Simulation summary

| compound | symmetry | case | theory | remark | result | experimental value |
|---|---|---|---|---|---|---|
| KSrCO<sub>3</sub>F | #187 | under uniaxial strain of +4.5% in the [0001] direction, other dimensions fixed | PBEsol | doubtful | orientationally averaged effective hole mass (harmonic average) 1.790 m_e | - |
| GaN | - | free-standing 2D crystal | PBEsol | - | orientationally averaged effective hole mass (harmonic average) 1.211 m_e | - |
| TiC | P63/mmc | - | PBEsol | - | average DOS within approximately ±0.2 eV of the Fermi level 0.126 states/eV per atom | - |
| MoSSe | #156 | - | HSE06@PBE | - | theoretical E<sub>gap</sub> 0.8 eV | MoSSe (P3m1): optical gap = 1.68 eV (film, 1 layer, photoluminescence) |